First-principles data

Q: What does PBEsol give for cubic lanthanum hexaboride (LaB6) in Pm-3m, cubic (fixed CaB6 cell)?
A: The compression modulus is 182 GPa.
In the lab, unstrained LaB6 (CaB6 type, Pm-3m) shows a bulk modulus of 173 GPa.

Task: estimate the r²SCAN result for trigonal ordered AlP0.5As0.5 in P-3m1, trigonal.
Answer: D(E) averaged from about 0.4 eV below to about 0.4 eV above EF 0.163 states/eV per atom

Task: estimate the PBEsol result for triclinic Ga2Zn3CdAg2S8 in P1, triclinic (-3% [010] uniaxial strain).
Answer: volume 20.5 Å³/atom

Q: What does MS-B86bl give for orthorhombic In3Ag in Pmmn, orthorhombic?
A: The computed energy band gap is 0.00 eV.

Task: estimate the RPA@r2SCAN result for hexagonal Pd2Te in P6_3/mmc, hexagonal.
Answer: ΔHf -0.24 eV/atom

Q: What does HSE06 give for Ni6AlSe2 in I4mm (remark: doubtful: the average over energy may be far from the value at the Fermi level itself, and can even change the other way)?
A: The D(E) averaged from about 0.2 eV below to about 0.2 eV above EF is 0.268 states/eV per atom.

Task: estimate the WC result for a sheet of CoI2.
Answer: D(E) averaged from about 0.2 eV below to about 0.2 eV above EF 1.718 states/eV per atom, spin polarization around the Fermi energy -55.93 % and highest spin moment of any atom 2.275 Bohr magnetons

Task: estimate the PET-OMat-S (machine-learned potential) result for rhombohedral ZnRh2Ba2 in R-3m, rhombohedral ((10-10)-plane biaxial strain: +1.6%).
Answer: strain energy Es 1.538 meV per atom and mean in-plane stress σ∥ (positive = tensile) 0.379 GPa

Task: estimate the PBE0 result for monoclinic AgMgCl3 in P2_1/m, monoclinic (remark: doubtful: it includes the strain energy of another functional's geometry).
Answer: total-energy difference E − E_R-3 7.33 meV per atom

Task: estimate the LDA result for triclinic C10H10Br2CdN6O2 in P-1, triclinic (remark: doubtful: it includes the strain energy of another functional's geometry).
Answer: ΔHf -0.40 eV/atom

Q: What does HSE06 give for trigonal PtSn2VSe8 in P3m1, trigonal (+1.6% [0001] uniaxial strain, lateral dimensions fixed)?
A: The computed energy band gap is 0.00 eV.

Q: What does r²SCAN give for monoclinic Ti6C5N in C2/m, monoclinic?
A: The volume is 10.0 Å³/atom.

Q: What does HSE06 give for trigonal AlTaSi in P3_112, trigonal?
A: The volume is 15.4 Å³/atom.

Q: What does r²SCAN give for triclinic VNb3O10 in P1, triclinic?
A: The cell length a is 4.833 Å, the unit-cell parameter b is 5.516 Å, the lattice parameter c is 6.725 Å, the density is 5.001 g/cm³, the average nearest-neighbor distance is 1.816 Å and the shortest Nb–X distance (X in the first shell) is 1.775 Å.

Q: What does PBEsol+DMFT give for cubic SnCoIrMn in F-43m, cubic (+2% [110] uniaxial strain)?
A: The computed energy band gap is 0.00 eV.

Q: What does rVV10 give for triclinic C5H6N2O4 in P-1, triclinic ((010)-plane biaxial strain: +2%)?
A: The volume is 9.6 Å³/atom.
In the lab, unstrained C5H6N2O4 (P-1) shows a volume of 9.88 Å³/atom (293 K, diffraction).

Q: What does rVV10 give for triclinic C10H34N4Li2O22P4 in P-1, triclinic (remark: doubtful: the cell isn't fully relaxed)?
A: The hole effective mass mh* harmonically averaged over directions is 8.637 m_0.

Task: estimate the PBEsol result for IrMn in P4/mmm (+1.5% biaxial strain in the (001) plane, other dimensions held).
Answer: average nearest-neighbor distance 2.617 Å, shortest Mn–X distance (X in the first shell) 2.617 Å and longest Mn bond length in the first coordination shell 2.700 Å

Q: What does PET-MAD-S 1.6 (machine-learned potential) give for Mg6RhPt5 in Cmmm?
A: The compression modulus is 115 GPa.

Q: What does PBEsol give for tetragonal BiNa2CsSe4 in I-42m, tetragonal?
A: The compression modulus is 17 GPa.

Task: estimate the PBEsol result for orthorhombic AlPd2La2 in Fdd2, orthorhombic.
Answer: density 7.643 g/cm³, average nearest-neighbor distance 2.768 Å, cell length a 10.04 Å, unit-cell parameter b 15.73 Å, lattice parameter c 5.695 Å and mean bond length between the La site and its 15 nearest neighbours 3.404 Å

Task: estimate the PBEsol result for trigonal Sn2NiCo6Si2 in P3m1, trigonal.
Answer: volume 12.4 Å³/atom

Q: What does MACE-MPA-0 (machine-learned potential) give for η-Sn4Au in Ccce, orthorhombic ([010], [001] shear strain component = +3%)?
A: The strain energy Es is -0.271 meV per atom and the τ is -0.078 GPa.

Task: estimate the r²SCAN result for orthorhombic Ga3Hf2 in Cmcm, orthorhombic (+1.5% [010] uniaxial strain, lateral dimensions fixed).
Answer: D(E) averaged from about 0.2 eV below to about 0.2 eV above EF 0.325 states/eV per atom

Q: What does LDA give for tetragonal Cu3PtMg4 in P4/mmm, tetragonal (remark: doubtful: it includes the strain energy of another functional's geometry)?
A: The ΔHf is -0.27 eV/atom.

Q: What does GW (G₀W₀@PBEsol) give for triclinic PtZr2HfSe8 in P1, triclinic?
A: The computed energy band gap is 0.91 eV.

Task: estimate the PET-MAD-S 1.6 (machine-learned potential) result for orthorhombic In6PAs5 in C222, orthorhombic.
Answer: Debye temperature ΘD from the average sound velocity 234.0 K

Q: What does r²SCAN give for orthorhombic ordered Ga0.625Al0.375Bi in Amm2, orthorhombic?
A: The ΔHf is -0.01 eV/atom.

Task: estimate the HSE06 result for orthorhombic BiIn2IrO8 in Cmmm, orthorhombic ((001)-plane biaxial strain: +0.8%).
Answer: highest spin moment of any atom 1.215 Bohr magnetons

Q: What does r²SCAN give for InAl4NAs4 in Imm2?
A: The hole effective mass mh* harmonically averaged over directions is 0.366 m_0.

Task: estimate the HSE06 result for trigonal Ga2AlN2P in P3m1, trigonal (remark: doubtful: it includes the strain energy of another functional's geometry).
Answer: ΔHf -0.57 eV/atom

Task: estimate the MACE-MPA-0 (machine-learned potential) result for tetragonal LaVO4 in I41/amd.
Answer: compression modulus 107 GPa
When LaVO4 (I41/amd) is measured, the bulk modulus is 93 GPa (nanostructure, high-pressure XRD).